Relaxed structures from a DFT study of Fe on Si's site in HfSiO4 (I41/amd)

They can include metastable forms and reference structures, such as a clean host or a free molecule. Learned potentials proposed many of the starting structures, and made any amorphous part.

A periodic cell (FeHf16O64Si15, charge -3, atomic moments summing to 3 μB), relaxed in r2SCAN with forces of up to 0.22 eV/Å left:
96
Lattice="6.5812 -6.5812 5.9708 6.5812 6.5812 5.9708 -6.5812 -6.5812 5.9708" pbc="T T T"
O -1.218 -1.61 2.659
O 1.221 -1.611 2.663
Si -0.001 -1.658 3.735
Hf 3.255 1.626 3.8
O 3.283 -2.869 4.149
O 3.308 -0.443 4.14
O -0.002 -2.889 4.789
O -0.009 -0.499 4.876
Hf -0.003 -5.061 5.247
Si 3.278 -1.649 5.212
O 4.475 -4.958 5.599
O -4.492 -4.923 5.613
O -2.087 -4.932 5.661
O 2.076 -4.935 5.662
O 4.522 1.645 5.669
O 2.092 1.629 5.766
O 2.078 -1.659 6.301
O 4.496 -1.588 6.263
Hf 6.577 -1.584 6.553
Si -3.312 -4.94 6.728
Si 3.306 -4.943 6.725
Hf 0 -1.684 6.703
Hf 6.582 5.076 6.704
O 6.495 -3.563 6.789
Si 3.332 1.642 6.771
O 6.592 -6.143 6.954
O -0.002 -3.709 7.145
O 6.575 0.454 7.115
O -0.004 -6.132 7.216
O 6.582 2.88 7.157
O -3.299 -6.16 7.792
O 3.3 -6.158 7.795
O -3.347 -3.725 7.802
O 3.341 -3.72 7.787
O 3.342 0.416 7.832
O 3.346 2.865 7.832
Hf -3.292 -8.219 8.198
Hf 3.296 -8.217 8.195
Si 0.002 -4.896 8.249
Hf 3.324 -1.659 8.202
Si 6.578 1.65 8.219
Fe 6.658 -4.584 8.268
O -1.244 -8.16 8.575
O 1.247 -8.152 8.57
O -1.226 -1.691 8.606
O 1.23 -1.688 8.606
O 5.354 -1.725 8.564
O 7.817 -1.679 8.555
O -1.223 -4.881 9.309
O 1.223 -4.88 9.31
Si 6.605 -2.536 9.251
O 5.359 1.628 9.294
O 7.799 1.626 9.293
O 5.29 -5.061 9.53
O 7.884 -5.115 9.547
Si 0.004 -8.158 9.595
Si 0.002 -1.665 9.667
Hf 3.3 1.64 9.722
Hf 9.856 1.636 9.724
Hf 3.353 -4.953 9.758
O 3.305 -9.447 10.112
O 3.279 -7.023 10.115
O 3.298 -2.864 10.117
O 9.858 -2.869 10.12
O 3.286 -0.435 10.118
O 9.878 -0.441 10.11
O 0.015 -9.394 10.609
O 0 -6.953 10.707
O -0.002 -0.422 10.681
O 6.596 -2.909 10.832
O 0.001 -2.847 10.778
O 6.578 -0.399 10.912
Hf -0.01 -11.509 11.196
Si 3.302 -8.233 11.181
Hf 6.575 -5.012 11.241
Hf 0.003 -4.877 11.207
Si 3.288 -1.651 11.188
Si 9.877 -1.651 11.187
O 2.057 -4.936 11.641
O 4.488 -4.952 11.736
O 2.08 -8.197 12.23
O 4.498 -8.243 12.276
O 4.481 -1.675 12.275
O 8.686 -1.667 12.274
O 2.071 -1.646 12.262
O 11.095 -1.644 12.258
Hf 6.584 -1.573 12.552
Si 3.247 -4.938 12.741
O 6.577 -6.184 13.145
O 6.58 -3.709 13.115
O 3.24 -6.165 13.798
O 3.234 -3.718 13.805
Hf 3.266 -8.237 14.171
Si 6.581 -4.921 14.18
O 5.342 -4.934 15.235
O 7.819 -4.938 15.234

A periodic cell (FeHf42O168Si41, charge -2, atomic moments summing to 3.8 μB), relaxed in r2SCAN:
252
Lattice="-13.1625 0 5.9708 -6.5812 -13.1625 0 3.2906 3.2906 14.927" pbc="T T T"
O -4.493 -8.206 0.317
Si -3.289 -4.936 0.745
O -6.54 -12.825 0.904
O -6.621 -10.209 0.902
O -9.858 -12.738 1.834
O -3.288 -6.153 1.825
O -3.291 -3.719 1.824
Fe -6.588 -11.515 2.238
Si -6.579 -4.936 2.233
Hf -3.272 -1.631 2.239
O -5.362 -8.239 2.644
O -1.218 -1.632 2.644
O -7.805 -8.238 2.654
O -5.357 -1.644 2.652
O -11.965 -11.516 3.332
O -7.795 -4.932 3.316
O -5.363 -4.932 3.315
O -7.893 -11.479 3.575
Si -6.58 -8.235 3.719
Hf -9.869 -4.942 3.727
Hf -3.29 -4.935 3.721
Si -6.571 -1.645 3.733
Hf -9.832 -11.515 3.808
O -9.857 -2.869 4.131
O -9.907 -9.427 4.163
O -9.868 -7 4.156
O -3.295 -6.999 4.153
O -3.284 -2.872 4.152
O -3.309 -0.444 4.161
O -13.164 -9.441 4.816
O -6.567 -9.407 4.847
O -13.157 -7.012 4.812
O -6.58 -7 4.79
O -6.573 -2.864 4.807
O -0.014 -0.464 4.846
O -6.58 -0.433 4.816
Hf -13.167 -11.518 5.222
Hf -6.587 -11.517 5.219
Si -9.88 -8.216 5.235
Hf -13.16 -4.939 5.237
Hf -6.582 -4.94 5.216
Si -9.86 -1.654 5.215
Si -3.295 -1.657 5.232
O -17.636 -11.503 5.602
O -11.083 -4.937 5.636
O -8.654 -4.931 5.637
O -4.508 -4.935 5.635
O -2.071 -4.935 5.636
O -15.229 -11.516 5.656
O -11.121 -11.515 5.682
O -8.679 -11.525 5.773
O -15.229 -8.23 6.297
O -11.094 -8.215 6.32
O -8.665 -8.222 6.317
O -4.496 -8.217 6.321
O -11.071 -1.681 6.286
O -4.512 -1.656 6.313
O -2.086 -1.655 6.32
O -8.644 -1.646 6.294
Hf -13.158 -1.6 6.646
Si -16.463 -11.515 6.729
Hf -13.167 -8.232 6.724
Hf -6.582 -8.235 6.708
Si -9.87 -4.93 6.717
Si -3.29 -4.935 6.71
Hf -6.585 -1.644 6.719
Si -9.919 -11.516 6.775
O -13.166 -10.299 7.142
O -13.163 -6.167 7.136
O -6.588 -6.154 7.119
O -13.161 -3.739 7.119
O -6.586 -3.72 7.125
O -6.584 0.425 7.142
O -6.592 -10.283 7.158
O -0.004 0.413 7.158
O -16.47 -10.297 7.804
O -9.923 -10.293 7.847
O -9.873 -6.147 7.797
O -3.286 -6.149 7.79
O -9.867 -3.718 7.8
O -3.295 -3.72 7.791
O -9.885 0.421 7.793
O -3.347 0.426 7.848
Si -13.172 -11.518 8.221
Si -6.588 -11.517 8.208
Hf -16.469 -8.241 8.21
Hf -9.876 -8.221 8.222
Hf -3.288 -8.224 8.22
Si -13.162 -4.938 8.204
Si -6.588 -4.939 8.199
Hf -9.886 -1.629 8.207
Hf -3.295 -1.642 8.218
O -14.384 -8.226 8.626
O -11.949 -8.224 8.636
O -7.804 -8.22 8.629
O -5.363 -8.222 8.628
O -7.801 -1.651 8.619
O -11.936 -1.634 8.624
O -5.37 -1.649 8.628
O -1.22 -1.649 8.625
O -14.372 -11.518 9.306
O -11.951 -11.515 9.303
O -14.378 -4.942 9.287
O -11.946 -4.944 9.288
O -7.8 -4.939 9.284
O -5.368 -4.94 9.269
O -1.223 1.643 9.295
O 1.218 1.648 9.28
O -18.441 -11.557 9.544
Si -13.171 -8.225 9.707
Si -6.583 -8.225 9.702
Hf -9.874 -4.931 9.697
Hf -3.289 -4.926 9.678
Si -13.162 -1.636 9.689
Si -6.59 -1.646 9.701
Si 0.002 -1.647 9.695
Hf -3.302 1.649 9.725
Hf -16.503 -11.519 9.772
O -16.437 -9.428 10.133
O -9.867 -9.436 10.137
O -9.871 -7.005 10.121
O -3.287 -7.002 10.109
O -9.874 -2.874 10.125
O -3.292 -2.849 10.102
O -9.838 -0.445 10.13
O -3.288 -0.424 10.132
O -13.163 -9.437 10.791
O -6.585 -9.445 10.775
O -13.168 -7.007 10.784
O -6.585 -7.005 10.776
O -13.162 -2.872 10.76
O -6.591 -2.864 10.777
O -6.582 -0.435 10.787
O -0.002 -0.432 10.775
Hf -13.168 -11.517 11.185
Si -16.449 -8.215 11.204
Si -9.867 -8.217 11.207
Si -3.29 -8.22 11.196
Hf -13.161 -4.93 11.187
Hf -6.583 -4.936 11.184
Si -9.865 -1.656 11.203
Si -3.289 -1.645 11.198
Hf -0.002 1.644 11.183
O -15.208 -11.517 11.649
O -11.088 -4.94 11.607
O -8.658 -4.939 11.605
O -4.51 -4.883 11.557
O -2.067 -4.878 11.554
O -4.507 1.648 11.617
O -2.076 1.645 11.615
O -17.653 -11.508 11.741
O -4.523 -8.217 12.246
O -15.231 -8.216 12.284
O -11.087 -8.218 12.28
O -8.653 -8.217 12.286
O -8.651 -1.657 12.287
O -11.079 -1.649 12.285
O -4.508 -1.645 12.272
O -2.069 -1.646 12.271
Si -3.287 -4.891 12.629
Hf -13.159 -8.224 12.691
Hf -6.571 -8.228 12.697
Si -9.872 -4.94 12.686
Hf -13.164 -1.635 12.677
Hf -6.578 -1.646 12.688
Hf 0.003 -1.647 12.683
Si -9.829 1.647 12.739
Si -3.29 1.646 12.695
O -13.146 -10.297 13.106
O -6.587 -10.311 13.084
O -13.152 -6.151 13.097
O -6.583 -6.144 13.089
O -13.155 -3.718 13.089
O -6.591 -3.717 13.088
O -6.568 0.426 13.104
O -0.005 0.423 13.091
O -3.28 -6.131 13.631
O -3.289 -3.69 13.724
O -16.396 -10.295 13.811
O -9.871 -10.297 13.77
O -9.874 -6.155 13.768
O -9.871 -3.726 13.766
O -9.819 0.422 13.809
O -3.289 0.429 13.769
Hf -9.866 -8.226 14.19
Hf -3.289 -8.226 14.185
Si -13.154 -4.931 14.17
Si -6.591 -4.93 14.172
Hf -9.868 -1.654 14.189
Hf -3.287 -1.649 14.192
Si -6.565 1.645 14.178
Si -0.006 1.64 14.17
O -14.373 -8.22 14.596
O -11.943 -8.225 14.595
O -7.808 -8.228 14.615
O -5.4 -8.242 14.558
O -11.941 -1.651 14.594
O -7.793 -1.658 14.596
O -5.364 -1.647 14.589
O -1.212 -1.639 14.589
O -14.374 -4.933 15.239
O -5.381 -4.903 15.245
O 1.205 1.625 15.244
O -11.941 -4.933 15.255
O -7.808 -4.941 15.25
O -7.776 1.644 15.259
O -5.35 1.644 15.259
O -1.222 1.65 15.25
Hf -3.292 -4.981 15.6
Si -13.158 -8.226 15.677
Si -6.571 -8.229 15.687
Hf -9.866 -4.943 15.677
Si -6.576 -1.655 15.673
Hf -9.86 1.635 15.674
Hf -3.281 1.648 15.681
O -16.454 -9.444 16.095
O -9.878 -9.442 16.092
O -9.88 -7.012 16.091
O -9.869 -2.875 16.086
O -3.289 -2.844 16.073
O -9.87 -0.451 16.087
O -3.288 -0.416 16.092
O -13.158 -9.447 16.747
O -13.16 -7.003 16.745
O -13.156 -2.862 16.746
O -6.571 -0.435 16.746
O -6.57 -7.003 16.751
O -6.58 -2.866 16.757
Si -9.876 -8.227 17.177
Hf -6.565 -4.954 17.169
Hf -13.155 -4.934 17.155
Si -9.869 -1.662 17.169
Hf -6.57 1.642 17.157
O -11.092 1.586 17.534
O -8.647 1.59 17.538
O -11.082 -4.935 17.579
O -8.652 -4.936 17.578
O -4.497 1.647 17.58
O -15.22 -8.223 18.217
O -11.103 -8.227 18.247
O -11.089 -1.661 18.242
O -8.65 -1.66 18.243
Si -9.871 1.598 18.607
Hf -13.17 -8.225 18.669
Si -9.865 -4.938 18.66
O -13.155 -6.14 19.054
O -13.154 -3.715 19.061
O -6.578 2.852 19.059
O -9.88 2.841 19.605
O -9.87 0.395 19.699
Si -13.153 -4.931 20.143
O -11.946 -1.652 20.561

A periodic cell (FeHf42O168Si41, atomic moments summing to 3.8 μB), relaxed in r2SCAN:
252
Lattice="-13.1625 0 5.9708 -6.5812 -13.1625 0 3.2906 3.2906 14.927" pbc="T T T"
O -4.497 -8.2 0.325
Si -3.29 -4.936 0.744
O -6.74 -12.764 1.018
O -6.426 -10.271 1.017
O -9.868 -12.74 1.822
O -3.288 -6.151 1.825
O -3.293 -3.721 1.825
Fe -6.583 -11.517 2.238
Si -6.579 -4.928 2.239
Hf -3.291 -1.646 2.24
O -7.785 -8.259 2.635
O -5.357 -8.23 2.655
O -5.367 -1.646 2.653
O -1.223 -1.643 2.656
O -11.958 -11.522 3.323
O -7.797 -4.935 3.317
O -5.365 -4.931 3.318
O -7.829 -11.674 3.46
O -5.337 -11.36 3.459
Si -6.579 -8.236 3.73
Hf -9.87 -4.939 3.732
Hf -3.29 -4.935 3.729
Si -6.582 -1.646 3.733
Hf -9.899 -11.53 3.757
O -9.86 -7.017 4.141
O -3.289 -7.004 4.146
O -9.872 -2.866 4.147
O -3.293 -2.866 4.147
O -9.867 -9.449 4.151
O -3.319 -0.436 4.152
O -13.162 -9.45 4.812
O -6.614 -9.435 4.83
O -13.157 -7.019 4.809
O -6.586 -7.01 4.801
O -6.585 -2.862 4.813
O -6.585 -0.43 4.815
O 0.033 -0.436 4.83
Hf -13.177 -11.52 5.231
Si -9.869 -8.229 5.227
Hf -13.163 -4.952 5.222
Hf -6.582 -4.938 5.222
Si -3.298 -1.652 5.229
Si -9.875 -1.646 5.222
Hf -6.583 -11.517 5.264
O -17.666 -11.551 5.618
O -15.242 -11.523 5.648
O -11.103 -11.519 5.649
O -11.089 -4.941 5.636
O -8.658 -4.935 5.637
O -4.508 -4.934 5.636
O -2.074 -4.932 5.635
O -8.671 -11.505 5.677
O -15.229 -8.227 6.301
O -11.088 -8.227 6.303
O -8.661 -8.221 6.315
O -4.508 -8.23 6.3
O -4.511 -1.65 6.311
O -11.095 -1.643 6.298
O -8.664 -1.635 6.308
O -2.075 -1.64 6.301
Si -16.468 -11.516 6.72
Si -9.891 -11.512 6.737
Hf -13.16 -8.232 6.718
Hf -6.586 -8.223 6.718
Si -9.874 -4.934 6.717
Si -3.291 -4.933 6.713
Hf -13.176 -1.672 6.694
Hf -6.584 -1.646 6.719
O -13.163 -10.303 7.134
O -6.581 -10.299 7.145
O -13.162 -6.16 7.129
O -6.585 -6.15 7.124
O -13.165 -3.732 7.128
O -6.588 -3.718 7.127
O -6.586 0.428 7.135
O -0.002 0.428 7.145
O -16.458 -10.294 7.793
O -9.893 -10.296 7.814
O -9.875 -6.148 7.799
O -3.291 -6.149 7.792
O -9.879 -3.714 7.794
O -3.291 -3.717 7.793
O -9.907 0.44 7.813
O -3.308 0.432 7.811
Si -13.158 -11.517 8.213
Hf -16.451 -8.225 8.209
Hf -9.873 -8.222 8.216
Hf -3.29 -8.226 8.206
Si -13.164 -4.945 8.21
Si -6.585 -4.935 8.205
Hf -9.879 -1.64 8.209
Hf -3.292 -1.641 8.211
Si 0 1.646 8.222
O -14.376 -8.226 8.622
O -11.946 -8.225 8.625
O -7.799 -8.224 8.625
O -5.364 -8.225 8.622
O -11.958 -1.614 8.606
O -7.804 -1.639 8.624
O -5.37 -1.645 8.623
O -1.216 -1.645 8.621
O -14.372 -11.514 9.293
O -11.945 -11.516 9.296
O -14.379 -4.941 9.288
O -11.947 -4.939 9.288
O -7.801 -4.932 9.285
O -5.368 -4.934 9.281
O -1.216 1.647 9.298
O 1.22 1.644 9.293
Hf -16.43 -11.504 9.726
Hf -9.871 -11.512 9.71
Si -13.162 -8.226 9.704
Si -6.58 -8.226 9.702
Hf -9.874 -4.933 9.702
Hf -3.291 -4.929 9.691
Si -13.165 -1.636 9.701
Si -6.586 -1.642 9.702
Si 0.001 -1.646 9.699
O -16.426 -9.434 10.122
O -9.87 -9.438 10.123
O -9.872 -7.005 10.119
O -3.291 -7.007 10.106
O -9.883 -2.854 10.11
O -3.291 -2.854 10.109
O -9.877 -0.424 10.122
O -3.29 -0.425 10.119
O -13.161 -9.441 10.785
O -6.581 -9.442 10.782
O -13.162 -7.009 10.782
O -6.582 -7.007 10.779
O -13.158 -2.862 10.772
O -6.587 -2.858 10.781
O -6.582 -0.426 10.783
O 0.001 -0.43 10.78
Si -16.447 -8.218 11.199
Si -9.871 -8.22 11.2
Si -3.292 -8.224 11.182
Hf -13.163 -4.934 11.193
Hf -6.583 -4.932 11.188
Si -9.873 -1.643 11.197
Si -3.29 -1.642 11.194
Hf -6.571 1.647 11.199
Hf 0.003 1.646 11.197
O -17.655 -11.529 11.647
O -15.224 -11.516 11.618
O -11.087 -4.934 11.607
O -8.657 -4.93 11.604
O -4.508 -4.911 11.589
O -2.073 -4.917 11.592
O -4.502 1.649 11.611
O -2.071 1.65 11.612
O 2.077 1.626 11.598
O -15.235 -8.219 12.281
O -11.087 -8.222 12.279
O -8.656 -8.221 12.281
O -4.509 -8.226 12.259
O -11.082 -1.651 12.285
O -8.654 -1.645 12.274
O -4.506 -1.641 12.274
O -2.074 -1.642 12.273
Hf -13.16 -8.224 12.69
Hf -6.584 -8.22 12.687
Si -9.87 -4.936 12.687
Si -3.291 -4.916 12.666
Hf -13.158 -1.648 12.688
Hf -6.58 -1.645 12.688
Hf 0.001 -1.647 12.684
Si -9.853 1.641 12.706
Si -3.286 1.652 12.691
O -13.154 -10.3 13.103
O -6.576 -10.299 13.105
O -13.159 -6.151 13.098
O -6.584 -6.145 13.09
O -13.159 -3.72 13.096
O -6.579 -3.718 13.101
O -6.573 0.429 13.102
O -0.005 0.427 13.094
O -3.3 -6.137 13.726
O -16.435 -10.302 13.778
O -9.87 -10.296 13.77
O -9.869 -6.152 13.768
O -9.865 -3.724 13.77
O -3.286 -3.706 13.757
O -9.848 0.424 13.782
O -3.29 0.435 13.768
Hf -3.292 -8.226 14.139
Hf -9.87 -8.225 14.185
Si -13.159 -4.935 14.177
Si -6.577 -4.937 14.178
Hf -9.868 -1.651 14.184
Hf -3.288 -1.634 14.178
Si -6.574 1.645 14.181
Si -0.007 1.64 14.177
O -14.377 -8.225 14.594
O -11.945 -8.225 14.595
O -7.798 -8.221 14.604
O -5.372 -8.192 14.574
O -7.792 -1.652 14.594
O -11.943 -1.648 14.594
O -5.36 -1.646 14.593
O -1.215 -1.643 14.591
O -14.376 -4.935 15.254
O -11.943 -4.936 15.259
O -7.789 -4.948 15.264
O -5.358 -4.94 15.254
O -7.789 1.643 15.26
O -5.36 1.644 15.261
O -1.221 1.645 15.258
O 1.209 1.617 15.254
Hf -3.275 -4.91 15.648
Si -13.162 -8.227 15.674
Si -6.571 -8.228 15.675
Hf -9.869 -4.941 15.672
Si -6.576 -1.651 15.673
Hf -9.865 1.638 15.674
Hf -3.289 1.649 15.677
O -16.451 -9.445 16.082
O -9.877 -9.443 16.09
O -9.874 -7.012 16.09
O -9.866 -2.871 16.087
O -3.286 -2.852 16.084
O -9.869 -0.44 16.087
O -3.29 -0.423 16.086
O -13.161 -2.862 16.749
O -13.162 -9.445 16.751
O -13.162 -7.01 16.753
O -6.548 -7.022 16.77
O -6.573 -2.869 16.752
O -6.577 -0.436 16.755
Si -9.881 -8.228 17.169
Hf -13.16 -4.937 17.162
Hf -6.574 -4.943 17.166
Si -9.869 -1.655 17.166
Hf -6.576 1.641 17.163
O -11.083 -4.941 17.577
O -8.649 -4.947 17.58
O -8.65 1.62 17.565
O -4.506 1.644 17.58
O -15.237 -8.224 18.229
O -11.085 -1.656 18.245
O -8.653 -1.658 18.245
O -11.095 -8.228 18.25
Si -9.867 1.624 18.642
Hf -13.166 -8.232 18.658
Si -9.868 -4.946 18.657
O -13.165 -6.154 19.074
O -13.153 -3.72 19.063
O -6.579 2.854 19.062
O -9.872 0.413 19.729
O -9.861 2.846 19.7
Si -13.153 -4.932 20.146
O -11.945 -1.648 20.562

A periodic cell (FeHf42O168Si41, charge -1, atomic moments summing to 4.8 μB), relaxed in r2SCAN:
252
Lattice="-13.1625 0 5.9708 -6.5812 -13.1625 0 3.2906 3.2906 14.927" pbc="T T T"
O -4.499 -8.203 0.319
Si -3.289 -4.936 0.746
O -6.582 -12.818 0.971
O -6.582 -10.216 0.969
O -9.865 -12.737 1.83
O -3.288 -6.152 1.826
O -3.291 -3.719 1.825
Fe -6.585 -11.517 2.238
Si -6.58 -4.929 2.235
Hf -3.278 -1.636 2.239
O -7.8 -8.234 2.647
O -5.362 -8.233 2.647
O -1.217 -1.639 2.648
O -5.359 -1.643 2.651
O -11.965 -11.517 3.329
O -7.796 -4.93 3.316
O -5.364 -4.929 3.316
O -7.884 -11.517 3.508
Si -6.581 -8.23 3.723
Hf -9.869 -4.94 3.729
Hf -3.29 -4.936 3.727
Si -6.574 -1.644 3.732
Hf -9.87 -11.518 3.788
O -9.86 -2.866 4.136
O -3.286 -2.869 4.149
O -9.895 -9.435 4.159
O -9.867 -7.006 4.151
O -3.293 -7.003 4.15
O -3.312 -0.438 4.158
O -13.164 -9.445 4.814
O -6.581 -9.423 4.832
O -13.159 -7.015 4.81
O -6.581 -7.003 4.799
O -6.575 -2.862 4.809
O -6.581 -0.431 4.816
O 0.001 -0.449 4.833
Hf -13.173 -11.519 5.227
Hf -6.584 -11.516 5.236
Si -9.876 -8.22 5.233
Hf -13.161 -4.946 5.229
Hf -6.581 -4.938 5.219
Si -9.865 -1.651 5.217
Si -3.294 -1.653 5.23
O -17.653 -11.517 5.617
O -11.086 -4.938 5.637
O -8.654 -4.933 5.638
O -4.508 -4.935 5.637
O -2.071 -4.935 5.639
O -15.235 -11.517 5.65
O -11.111 -11.516 5.666
O -8.672 -11.516 5.728
O -15.232 -8.229 6.3
O -11.091 -8.218 6.315
O -8.662 -8.222 6.315
O -4.501 -8.223 6.314
O -11.079 -1.669 6.291
O -4.509 -1.655 6.313
O -8.65 -1.644 6.299
O -2.08 -1.649 6.313
Si -16.461 -11.517 6.727
Hf -13.165 -8.233 6.722
Hf -6.582 -8.231 6.711
Si -9.871 -4.932 6.718
Si -3.29 -4.935 6.713
Hf -13.162 -1.641 6.663
Hf -6.583 -1.647 6.719
Si -9.903 -11.515 6.756
O -13.162 -10.302 7.141
O -6.586 -10.29 7.148
O -13.163 -6.167 7.134
O -6.586 -6.154 7.124
O -13.162 -3.739 7.122
O -6.586 -3.72 7.127
O -6.581 0.425 7.141
O -0.003 0.419 7.148
O -16.463 -10.298 7.802
O -9.909 -10.296 7.832
O -3.288 -6.15 7.793
O -9.873 -6.148 7.799
O -9.869 -3.718 7.799
O -3.292 -3.72 7.794
O -9.881 0.426 7.802
O -3.328 0.429 7.83
Si -13.162 -11.52 8.219
Hf -16.464 -8.235 8.21
Hf -9.873 -8.223 8.22
Hf -3.291 -8.226 8.217
Si -13.163 -4.944 8.207
Si -6.586 -4.938 8.202
Hf -9.882 -1.635 8.208
Hf -3.292 -1.642 8.215
Si -0.001 1.646 8.21
O -14.382 -8.228 8.625
O -11.946 -8.226 8.634
O -7.8 -8.222 8.627
O -5.364 -8.222 8.626
O -11.942 -1.64 8.619
O -7.801 -1.649 8.621
O -5.367 -1.648 8.628
O -1.217 -1.649 8.622
O -14.367 -11.519 9.304
O -11.945 -11.517 9.301
O -14.378 -4.945 9.289
O -11.946 -4.946 9.288
O -7.799 -4.938 9.286
O -5.368 -4.938 9.276
O -1.217 1.645 9.293
O 1.219 1.646 9.283
O -18.446 -11.517 9.478
Hf -9.873 -11.513 9.719
Si -13.167 -8.227 9.706
Si -6.582 -8.226 9.702
Hf -9.873 -4.933 9.7
Hf -3.29 -4.93 9.684
Si -13.161 -1.642 9.694
Si -6.587 -1.646 9.702
Si 0.001 -1.646 9.697
Hf -16.462 -11.516 9.757
O -16.432 -9.435 10.13
O -9.867 -9.437 10.132
O -9.871 -7.006 10.121
O -3.291 -7.005 10.111
O -9.874 -2.869 10.121
O -3.291 -2.852 10.105
O -9.849 -0.438 10.128
O -3.287 -0.424 10.125
O -13.162 -9.44 10.789
O -6.584 -9.443 10.779
O -13.167 -7.01 10.785
O -6.584 -7.008 10.779
O -13.16 -2.869 10.77
O -6.589 -2.863 10.779
O -6.581 -0.433 10.785
O -0.001 -0.431 10.776
Si -16.45 -8.218 11.202
Si -9.869 -8.219 11.204
Si -3.293 -8.222 11.193
Hf -13.162 -4.933 11.191
Hf -6.582 -4.937 11.186
Si -9.867 -1.652 11.201
Si -3.289 -1.643 11.195
Hf -6.577 1.646 11.194
Hf 0.003 1.645 11.187
O -15.214 -11.518 11.635
O -11.089 -4.939 11.608
O -8.657 -4.936 11.607
O -4.509 -4.893 11.572
O -2.072 -4.893 11.572
O -4.504 1.648 11.614
O -2.072 1.648 11.612
O 2.075 1.603 11.578
O -17.655 -11.519 11.697
O -15.233 -8.216 12.283
O -11.088 -8.219 12.279
O -8.654 -8.218 12.283
O -4.519 -8.22 12.256
O -8.652 -1.655 12.282
O -11.08 -1.65 12.283
O -4.507 -1.644 12.27
O -2.071 -1.645 12.271
Si -3.29 -4.904 12.648
Hf -13.161 -8.224 12.691
Hf -6.576 -8.226 12.694
Si -9.872 -4.939 12.687
Hf -13.162 -1.64 12.68
Hf -6.579 -1.646 12.687
Hf 0.003 -1.646 12.683
Si -9.841 1.645 12.723
Si -3.287 1.649 12.691
O -13.148 -10.299 13.105
O -6.582 -10.306 13.091
O -13.154 -6.151 13.099
O -6.584 -6.145 13.09
O -13.155 -3.718 13.094
O -6.589 -3.718 13.092
O -6.568 0.427 13.104
O -0.006 0.426 13.091
O -3.291 -6.135 13.676
O -3.29 -3.696 13.74
O -16.411 -10.299 13.796
O -9.871 -10.295 13.767
O -9.873 -6.154 13.767
O -9.87 -3.724 13.766
O -9.829 0.424 13.796
O -3.289 0.432 13.766
Hf -9.869 -8.225 14.187
Hf -3.292 -8.226 14.167
Si -13.156 -4.933 14.174
Si -6.587 -4.933 14.174
Hf -9.869 -1.651 14.187
Hf -3.287 -1.639 14.184
Si -6.568 1.645 14.18
Si -0.004 1.641 14.172
O -14.376 -8.222 14.594
O -11.946 -8.224 14.595
O -7.805 -8.225 14.607
O -5.386 -8.226 14.572
O -11.943 -1.65 14.593
O -7.793 -1.656 14.595
O -5.363 -1.647 14.59
O -1.213 -1.64 14.59
O -14.376 -4.933 15.245
O -5.373 -4.914 15.247
O 1.21 1.622 15.246
O -11.943 -4.933 15.257
O -7.803 -4.94 15.254
O -7.782 1.644 15.259
O -5.353 1.645 15.261
O -1.22 1.65 15.252
Hf -3.29 -4.941 15.617
Si -13.162 -8.226 15.675
Si -6.578 -8.227 15.682
Hf -9.869 -4.941 15.674
Si -6.576 -1.653 15.673
Hf -9.864 1.639 15.673
Hf -3.283 1.651 15.677
O -16.454 -9.443 16.091
O -9.882 -9.44 16.09
O -9.883 -7.011 16.09
O -9.87 -2.872 16.084
O -3.289 -2.843 16.075
O -9.87 -0.445 16.085
O -3.289 -0.416 16.088
O -13.162 -9.445 16.748
O -13.163 -7.005 16.747
O -13.159 -2.862 16.747
O -6.574 -0.433 16.747
O -6.576 -7.007 16.758
O -6.579 -2.866 16.754
Si -9.882 -8.226 17.174
Hf -13.16 -4.935 17.157
Hf -6.57 -4.948 17.168
Si -9.87 -1.658 17.166
Hf -6.574 1.643 17.159
O -8.65 1.602 17.549
O -11.084 -4.937 17.577
O -8.653 -4.938 17.577
O -4.501 1.648 17.579
O -15.23 -8.221 18.227
O -11.105 -8.226 18.247
O -11.088 -1.66 18.241
O -8.652 -1.659 18.242
Si -9.869 1.612 18.624
Hf -13.173 -8.227 18.666
Si -9.868 -4.941 18.658
O -13.161 -6.145 19.061
O -13.153 -3.717 19.062
O -6.58 2.854 19.062
O -9.871 2.846 19.649
O -9.87 0.404 19.713
Si -13.155 -4.932 20.145
O -11.946 -1.65 20.561
